## Pt2TiS5Se [#156], I_{Se}, 1 of 4 replaced
r2SCAN+D3(BJ) results
cell parameter a: 3.534 angstrom
c-axis lattice parameter: 16.46 angstrom
doped-site bond distance d_avg, averaged over the 3 nearest neighbours: 2.825 angstrom
volumetric strain based on volume per atom: 1.861 %

## HfTiSe3Te [P21/m]
r2SCAN+D3(BJ) results
cell parameter a: 6.424 angstrom
length of lattice vector b: 3.697 angstrom
c-axis lattice parameter: 12.60 angstrom

## InCuSiTe4 [#82], Pb_{In}, 1 of 5 replaced
r2SCAN results
cell parameter a: 6.301 angstrom
c-axis lattice parameter: 11.34 angstrom
doped-site bond distance d_avg, averaged over the 4 nearest neighbours: 3.023 angstrom
volumetric strain based on volume per atom: 1.598 %

## Au4MgSr2Ge3 [#115]
r2SCAN results
cell parameter a: 4.450 angstrom
c-axis lattice parameter: 10.96 angstrom

## ZnBr2 [I-42d]
r2SCAN results
cell parameter a: 5.806 angstrom
c-axis lattice parameter: 10.69 angstrom
ρ: 4.152 g/cm³
average nearest-neighbor distance: 2.422 angstrom
minimum distance between any two atoms: 2.422 angstrom
lab value: ZnBr2 (orthorhombic): density = 4.2 g/cm³

## CaAl2O4 [P21/m], Bi substituting for Ca, 1 in 4
HSE06 results
cell parameter a: 5.595 angstrom
length of lattice vector b: 3.771 angstrom
c-axis lattice parameter: 7.208 angstrom
doped-site bond distance d_avg, averaged over the 7 nearest neighbours: 2.594 angstrom
volumetric strain based on volume per atom: 3.334 %

## Nb3MgO8 [#8]
r2SCAN results
cell parameter a: 12.45 angstrom
length of lattice vector b: 3.940 angstrom
c-axis lattice parameter: 6.762 angstrom
conventional unit-cell parameter β: 106.7 °

## zirconium trisulfide (ZrS3) [#11]
rVV10 results
cell parameter a: 5.194 angstrom
length of lattice vector b: 3.674 angstrom
c-axis lattice parameter: 9.048 angstrom
lab value: a = 5.111, b = 3.618, c = 8.973 Å (powder XRD at room temperature, on the paper's own axes)

## ZnPtSr, (10-10)-oriented slab, roughly 12 angstroms thick, using the ordered phase's crystallographic axes
PBEsol results
cell parameter a: 4.210 angstrom
length of lattice vector b: 7.229 angstrom
average nearest-neighbor distance: 2.769 angstrom
z_max − z_min of the atomic positions: 11.53 angstrom

## Ga4Zn2Ta [#139], Tl_{Ga}, 1 of 16 replaced
r2SCAN results
cell parameter a: 5.573 angstrom
c-axis lattice parameter: 7.707 angstrom
doped-site bond distance d_avg, averaged over the 10 nearest neighbours: 2.892 angstrom
volumetric strain based on volume per atom: 2.318 %

## NiCo4Si10 [#139], Mn_{Co} (site 1 of 2), with 25% manganese
PBEsol results
cell parameter a: 3.708 angstrom
c-axis lattice parameter: 27.92 angstrom
doped-site bond distance d_avg, averaged over the 8 nearest neighbours: 2.407 angstrom
volumetric strain based on volume per atom: 1.946 %

## Mg2Sc3GaO8 [Cm], N substituting for O (site 5 of 8), 1 in 16
r2SCAN results
cell parameter a: 17.14 angstrom
length of lattice vector b: 3.335 angstrom
c-axis lattice parameter: 5.809 angstrom
doped-site bond distance d_avg, averaged over the 4 nearest neighbours: 2.174 angstrom
volumetric strain based on volume per atom: 0.851 %